{"formula": "Li2Pb2S3", "sg": "C2/m", "xc": "PBEsol", "cell volume per atom [Å3/atom]": 22}
{"formula": "BAl4As4Sb", "sg": "I-4m2", "case": "+4.5% shear strain between [100] and [001]", "xc": "HSE06", "remark": "without LO-TO splitting", "ω_max(Γ) [cm⁻¹]": 579}
{"formula": "TaNO", "sg": "C2/m", "case": "(100) plane strained biaxially by +2.4%, remaining dimensions unchanged", "xc": "r²SCAN", "lowest zone-centre optic mode frequency (negative when imaginary) [cm⁻¹]": 56.25, "average high-frequency dielectric constant": 6.758, "n_avg (long-wavelength limit, mean over directions)": 2.600}
{"formula": "Sc4RuIr3", "sg": "I4/mmm", "xc": "vdW-DF", "calculated band gap Eg [eV]": 0.0}
{"formula": "Ga3AlPAs3", "sg": "Pmm2", "xc": "LDA", "cell volume per atom [Å3/atom]": 22}
{"formula": "InAlPAs", "sg": "R3m", "xc": "r²SCAN", "remark": "without LO-TO splitting", "ω_max(Γ) [cm⁻¹]": 436}
{"formula": "PtSi3C3Sn", "sg": "Pm", "xc": "LDA", "remark": "doubtful: it includes the strain energy of another functional's geometry", "E_f [eV atom⁻¹]": 0.2}
{"formula": "NaCl-type silicon monotelluride", "xc": "rSCAN", "remark": "doubtful: it includes the strain energy of another functional's geometry", "energy relative to the Cmc21 phase [meV per atom]": 313.4}
{"formula": "PbSi7", "sg": "Cmm2", "xc": "r²SCAN", "cell volume per atom [Å3/atom]": 23}
{"formula": "LiRuF6", "sg": "P312", "case": "+3% equibiaxial strain in (11-20)", "xc": "HSE06", "strain along the (11-20) plane normal [%]": -1.544}
{"formula": "RbLa2TlSe4", "sg": "P-6m2", "case": "lattice parameters set to RbY2TlSe4 values", "xc": "PBEsol", "remark": "without LO-TO splitting", "ω_max(Γ) [cm⁻¹]": 212}
{"formula": "MoAlSi", "sg": "Fdd2", "case": "lattice parameters set to TaAlSi values", "xc": "HSE06", "calculated band gap Eg [eV]": 0.0}
{"formula": "tin(II) fluoride", "sg": "C2/m", "xc": "rVV10", "calculated band gap Eg [eV]": 2.5}
{"formula": "Ca2Au", "sg": "I4/mmm", "xc": "TM", "remark": "doubtful", "near-Fermi-level density of states (DOS, window half-width ≈ 0.2 eV) [states/eV per atom]": 0.764, "Fermi-surface average of vF [10⁵ m/s]": 4.916}
{"formula": "Ru2Ir", "sg": "P-6m2", "xc": "PBEsol+SOC", "near-Fermi-level density of states (DOS, window half-width ≈ 0.2 eV) [states/eV per atom]": 0.828}
{"formula": "CuInGa4S8", "sg": "P-42m", "xc": "PBEsol", "cell volume per atom [Å3/atom]": 21}
{"formula": "CdZnGe2Sb4", "sg": "I-4", "xc": "TM", "remark": "doubtful: it includes the strain energy of another functional's geometry", "E_f [eV atom⁻¹]": 0.1}
{"formula": "Mo2Si3C5", "sg": "R3m", "case": "-0.5% [0001] uniaxial strain", "xc": "SevenNet-l3i5 (machine-learned potential)", "strain energy Es [meV per atom]": 0.310, "σ (uniaxial, tension positive) [GPa]": -1.744}
{"formula": "potassium metaborate", "sg": "I-42d", "experimental value": "KBO2 (R-3c): volume = 14.37 Å³/atom (diffraction)", "xc": "r²SCAN+D3(BJ)-ATM", "cell volume per atom [Å3/atom]": 10}
{"formula": "rock-salt barium selenide", "experimental value": "bulk modulus = 36 GPa (NaCl type, mean cation polyhedral modulus, equals crystal's by symmetry)", "xc": "PBEsol", "K0 [GPa]": 40}
{"formula": "Ga4PAsSb2", "sg": "Pmm2", "xc": "SevenNet-l3i5 (machine-learned potential)", "Debye temperature from elastic wave velocities [K]": 254.2}
{"formula": "W3Ta", "sg": "P4/mmm", "xc": "PBEsol", "K0 [GPa]": 297}
{"formula": "TiNbC", "sg": "R3m", "xc": "PBEsol", "lowest zone-centre optic mode frequency (negative when imaginary) [cm⁻¹]": 220.5}
{"formula": "Ta2Cu2Si2AsP", "sg": "P4mm", "xc": "HSE06", "K0 [GPa]": 160}